Simulation summary

triclinic KGeTe3 [#2] / PBEsol / electron effective mass m* 0.47 mₑ
monoclinic N2H3I3 [#11] / HSE06+D3 / a 6.247 Å / lattice constant b 7.504 Å / lattice constant c 7.268 Å
tetragonal Ca2Mg3Y (110) [#123], d_slab = 5.4 Å / r2SCAN+D3(BJ) (remark: doubtful) / electronic density of states near the Fermi level (within about 0.2 eV) 0.936 states/eV per atom
HfZrNb4Al8 [P4/mmm] / r2SCAN / E_form -0.44 eV/atom
TaPd [P4/nmm], Be substituting for Pd, 1 in 16 / PET-OMat-S (machine-learned potential) / substitution energy 1.24 eV
monoclinic TaNbCSe2 [#8] / LDA (remark: doubtful: it includes the strain energy of another functional's geometry) / mixing enthalpy with respect to R-3m Nb2CSe2 and R-3m Ta2CSe2 -2.677 meV/atom
tetragonal Ru2Ni3CuAl6 [#99], neutral Ru vacancy (site 1 of 2), 48-atom cell, chemical potentials of the pure elements / r2SCAN+rVV10 (remark: doubtful) / defect formation enthalpy ΔHf 1.59 eV
Ta2Al [I41/amd] / rev-vdW-DF2 / electronic density of states near the Fermi level (within about 0.4 eV) 0.540 states/eV per atom
tetragonal CdSnZn2Te4 (100) [#82], d_slab = 16.3 Å / HISS+SOC / calculated minimum direct band gap 1.515 eV
monoclinic Sb8Se3 [#12], neutral Sb vacancy (site 1 of 4), supercell of 44 atoms / rVV10 / electronic density of states near the Fermi level (within about 0.4 eV) 0.265 states/eV per atom
monoclinic Mn3Pd7 (100) [#12], d_slab = 6.8 Å / HSE06 (remark: not the ground state) / work function Φ 4.26 eV
La8P3NTe4 [R-3m], neutral La interstitial, 32-atom cell / PBEsol / electronic density of states near the Fermi level (within about 0.4 eV) 0.449 states/eV per atom
MgZrZn2 [Fm-3m], (110) surface, 20.7 Å film / r2SCAN / electronic density of states near the Fermi level (within about 0.2 eV) 0.385 states/eV per atom
MgCr5Se8 [I-4m2], Cl substituting for Se (next to 4 Cr), 1 in 16 / r2SCAN / electronic density of states near the Fermi level (within about 0.4 eV) 0.253 states/eV per atom / spin polarization near the Fermi level 99.98 % / total spin moment ms of the cell 33 μ_B / largest on-site spin moment 3.947 μ_B
Ag5Cu3 [P4/mmm] / r2SCAN+SOC / electronic density of states near the Fermi level (within about 0.4 eV) 0.282 states/eV per atom
CaCuAs [I41md] / r2SCAN-L (remark: doubtful: it includes the strain energy of another functional's geometry) / E_form -0.83 eV/atom
orthorhombic GeSi8C [#44] / r2SCAN / a 3.702 Å / lattice constant b 3.709 Å / lattice constant c 26.40 Å
tetragonal ordered K0.5Na0.5TlCl4 [#82] / PET-OMAD-S (machine-learned potential) / atomic volume 28.2 Å3/atom
rhombohedral Zr3Ir4 [#148], Pd at the Ir position (14-fold site), 1 out of 16 / r2SCAN / electronic density of states near the Fermi level (within about 0.4 eV) 0.549 states/eV per atom
hexagonal TaMo2CN2 (11-20) [#187], d_slab = 8.7 Å / r2SCAN+SOC / electronic density of states near the Fermi level (within about 0.2 eV) 0.391 states/eV per atom
InGeTe3 [P-31m], sheet, 4 layers / HSE12 / calculated electronic band gap 1.38 eV
orthorhombic SnSSe [#49] / HSE06+D3(BJ) / calculated electronic band gap 2.63 eV; vs expt.: SnSSe (alloy, P-3m1): band gap = 1.59 eV (nanostructure, diffuse reflectance)
PtGe2 [Fm-3m], (111) surface, 10.4 Å film / r2SCAN / surface energy σ 0.63 J/m^2
NiAs-type SnCu, Ni at the Cu position, 1 out of 16 / HSE06 / substitution energy -0.63 eV